Computed values

formula & space group & case & functional & remark & theoretical band-gap energy [eV] & experiment \\
\hline
nickel palladium silicide (Ni$_{5}$PdSi$_{3}$) & Amm2 & - & HSEsol & - & 0.0 & - \\
Sc6PdSi2 & P-62m & - & HSE & - & 0.0 & - \\
tantalum tungsten molybdenum sulfide (Ta$_{2}$WMo$_{2}$S$_{10}$) & Cm & - & BEEF-vdW & - & 0.0 & - \\
LiAlSiGeO6 & P2 & - & HSE & - & 6.2 & - \\
ordered Sr$_{0.5}$Ca$_{0.5}$TaNO$_{2}$ & Pm & - & HSE & - & 2.3 & Sr0.5Ca0.5TaNO2 (alloy, I4/mcm): band gap = 2.35 eV (diffuse reflectance) \\
Bi$_{3}$SbS$_{2}$Te$_{4}$ & Pm & 2D sheet, 1 monolayer & HISS & - & 1.2 & - \\
ordered Sc$_{0.6}$Ga$_{0.4}$N & - & (001) surface slab, slab thickness ca. 8 Å, Miller indices {110} in the underlying cubic lattice, As substitution at the outermost N positions & HSE & - & 0.0 & - \\
Ca2OCl2 & P-3m1 & - & HSE06+D3 & - & 5.8 & - \\
TaPt$_{8}$ intermetallic & I4/mmm & (001) face, slab thickness = 7.8 Å & r2SCAN+SOC & - & 0.0 & - \\
tantalum tungsten nitride (TaWN$_{2}$) & Cmc2$_{1}$ & (010) face, slab thickness = 8.7 Å & HSE & - & 0.0 & - \\
Ti$_{3}$Ir$_{2}$Pt intermetallic & - & (101) surface slab, ~11 Å thick ({301} of the parent tetragonal lattice) & HSE & - & 0.0 & - \\
scandium sulfide (Sc$_{2}$S) & P4/nmm & - & HSE & - & 0.0 & - \\
PdNiIn$_{3}$ intermetallic & P$\bar{3}$m1 & - & HISS & - & 0.0 & - \\
niobium vanadium molybdenum silicide (NbV$_{3}$Mo$_{2}$Si$_{4}$) & Amm2 & - & vdW-DF & - & 0.0 & - \\
Sr$_{2}$CuP$_{2}$O$_{8}$(001) surface & C2/m & slab thickness = 18.8 Å & HISS & not the ground state & 4.7 & - \\
Ga$_{4}$BNP$_{4}$(010) surface & Cm & slab thickness = 5.4 Å & HSE & - & 1.1 & - \\
RuIr$_{4}$Co$_{3}$ intermetallic & P4/mmm & - & vdW-DF-cx & - & 0.0 & - \\
Sr$_{2}$Zr$_{2}$Sb$_{2}$OF$_{2}$ & I4/mmm & - & SOGGA & - & 0.0 & - \\
TiSnSe4 & C2/m & sheet, 2 layers & HSE06+D3(BJ) & - & 0.0 & - \\
rubidium chromium selenide (RbCrSe$_{2}$) & R3m & - & r2SCAN+rVV10 & - & 1.3 & - \\
CoPTe & P2$_{1}$3 & - & HSE & - & 1.1 & - \\
Ga2AlSb3 & P63mc & - & HSE & - & 0.9 & - \\
hafnium titanium chromium carbide (Hf$_{2}$TiCrC$_{4}$) & C2/m & (010) face, slab thickness = 7.8 Å & HSE & - & 0.0 & - \\
EuHg intermetallic & Pm$\bar{3}$m & (110) face, slab thickness = 8.1 Å & HISS & - & 0.0 & - \\